GFN1-xTB (tight binding) run on GaB3N3As (Pmm2) finished: frequency of the lowest Γ-point optical mode (negative values denote imaginary frequencies) = -139.9 cm-1
PET-OMat-S (machine-learned potential) run on ZnPbS2 (R-3m) finished: frequency of the lowest Γ-point optical mode (negative values denote imaginary frequencies) = -69.47 cm-1
MACE-MPA-0 (machine-learned potential) run on NbMnCoAl (F-43m), ε_biax = -1% in the (001) plane finished: frequency of the lowest Γ-point optical mode (negative values denote imaginary frequencies) = 213.8 cm-1
PBEsol+D3(BJ) run on normal spinel Mg2SnO4 finished: frequency of the lowest Γ-point optical mode (negative values denote imaginary frequencies) = 147.9 cm-1, mean high-frequency relative permittivity = 3.876, orientationally averaged refractive index in the long-wavelength limit = 1.969, linear birefringence (e-ray index minus o-ray index) = 0.000
PBE+D3(BJ) run on In3GaSe4 (P3m1), +1% axial strain in the [0001] direction finished: frequency of the lowest Γ-point optical mode (negative values denote imaginary frequencies) = 17.90 cm-1
GFN1-xTB (tight binding) run on WZ GaAs, ε_biax = -1.2% in the (0001) plane finished: frequency of the lowest Γ-point optical mode (negative values denote imaginary frequencies) = 45.82 cm-1
PET-MAD-S 1.6 (machine-learned potential) run on CuGe4Se2Te3 (Cm) finished: frequency of the lowest Γ-point optical mode (negative values denote imaginary frequencies) = 16.68 cm-1
PET-OMat-S+D3(BJ) (machine-learned potential) run on WS2 (P63/mmc), ε_biax = +3.6% in the (0001) plane finished: frequency of the lowest Γ-point optical mode (negative values denote imaginary frequencies) = 22.39 cm-1
DFT (LDA) run on MgAg2 (Immm) finished: frequency of the lowest Γ-point optical mode (negative values denote imaginary frequencies) = 112.8 cm-1
PET-OMat-S (machine-learned potential) run on GeSSe (Imma) finished: frequency of the lowest Γ-point optical mode (negative values denote imaginary frequencies) = 64.81 cm-1
DFT-PBE run on 2H-AlP, lattice fixed to that of GaP finished: frequency of the lowest Γ-point optical mode (negative values denote imaginary frequencies) = 105.5 cm-1, mean high-frequency relative permittivity = 8.202; vs experiment: unstrained AlP (F-43m): electronic permittivity 7.5 (300 K)
MACE-MPA-0+D3(BJ) (machine-learned potential) run on Ce3ZrO8 (P4/mmm) finished: frequency of the lowest Γ-point optical mode (negative values denote imaginary frequencies) = 63.50 cm-1
MACE-MPA-0 (machine-learned potential) run on Ca4SbBiO (I4mm) finished: frequency of the lowest Γ-point optical mode (negative values denote imaginary frequencies) = 65.87 cm-1
DFT-PBE run on β-Si3N4, ε_biax = +0.75% in the (0001) plane finished: frequency of the lowest Γ-point optical mode (negative values denote imaginary frequencies) = 180.9 cm-1, mean high-frequency relative permittivity = 4.300; vs experiment: unstrained Si3N4 (P63/m): electronic permittivity 4
DFT (r2SCAN) run on ZrGeO4 (I-4m2) finished: frequency of the lowest Γ-point optical mode (negative values denote imaginary frequencies) = 155.3 cm-1
PET-OMat-S (machine-learned potential) run on V6GaPb (Pm-3) finished: frequency of the lowest Γ-point optical mode (negative values denote imaginary frequencies) = 78.78 cm-1
DFT-PBEsol run on 2H-GaP, +2% biaxial (10-10) strain at constant perpendicular cell length finished: frequency of the lowest Γ-point optical mode (negative values denote imaginary frequencies) = 78.00 cm-1
DFT (r2SCAN) run on InP (P63mc), lattice fixed to that of InAs finished: frequency of the lowest Γ-point optical mode (negative values denote imaginary frequencies) = 59.55 cm-1
MACE-MPA-0 (machine-learned potential) run on Y2ScBN4 (Cm) finished: frequency of the lowest Γ-point optical mode (negative values denote imaginary frequencies) = -62.10 cm-1
PET-OMAD-S+D3(BJ) (machine-learned potential) run on In4AlP2Sb3 (R3m) finished: frequency of the lowest Γ-point optical mode (negative values denote imaginary frequencies) = 21.25 cm-1
MACE-MPA-0 (machine-learned potential) run on W2SeO9 (Cmmm) finished: frequency of the lowest Γ-point optical mode (negative values denote imaginary frequencies) = -264.1 cm-1
SevenNet-l3i5 (machine-learned potential) run on Ca2HfRuO6 (C2/m) finished: frequency of the lowest Γ-point optical mode (negative values denote imaginary frequencies) = 100.5 cm-1
DFT (LDA) run on SnC (P-6m2) finished: frequency of the lowest Γ-point optical mode (negative values denote imaginary frequencies) = -185.6 cm-1
DFT-PBE run on V2CN (P4/mmm), ε_biax = -2.4% in the (110) plane finished: frequency of the lowest Γ-point optical mode (negative values denote imaginary frequencies) = 159.5 cm-1
PET-OMAD-S (machine-learned potential) run on Ta2SiGe (Pmmm) finished: frequency of the lowest Γ-point optical mode (negative values denote imaginary frequencies) = -103.5 cm-1
r²SCAN+D3(BJ)-ATM run on beta-cristobalite-type GeO2 (I-42d) finished: frequency of the lowest Γ-point optical mode (negative values denote imaginary frequencies) = 153.3 cm-1, mean high-frequency relative permittivity = 2.649, orientationally averaged refractive index in the long-wavelength limit = 1.628, linear birefringence (e-ray index minus o-ray index) = 0.009; vs experiment: GeO2 (P42/mnm): electronic permittivity 4.1 (in the basal plane); GeO2 (amorphous): refractive index 1.607 (at 589 nm); GeO2 (hexagonal, P3121): size of the birefringence 0.04
DFT (LDA) run on LaAgO2 (R-3m), -1% uniaxial strain along [0001] finished: frequency of the lowest Γ-point optical mode (negative values denote imaginary frequencies) = 87.07 cm-1
PET-OMAD-S+D3(BJ) (machine-learned potential) run on Cd2AsCl (P3m1), ε_biax = -1.2% in the (0001) plane finished: frequency of the lowest Γ-point optical mode (negative values denote imaginary frequencies) = 19.93 cm-1
DFT-PBEsol run on tetragonal SrC2 (I4/mmm) finished: frequency of the lowest Γ-point optical mode (negative values denote imaginary frequencies) = 194.6 cm-1, mean high-frequency relative permittivity = 3.724
PET-OMat-S (machine-learned potential) run on RuCo2Si6 (Immm) finished: frequency of the lowest Γ-point optical mode (negative values denote imaginary frequencies) = 90.69 cm-1
DFT-PBE run on ZnSnAs2 (P-4m2) finished: frequency of the lowest Γ-point optical mode (negative values denote imaginary frequencies) = 58.81 cm-1
PET-OMat-S+D3(BJ) (machine-learned potential) run on ZnGeN2 (R3m) finished: frequency of the lowest Γ-point optical mode (negative values denote imaginary frequencies) = 120.5 cm-1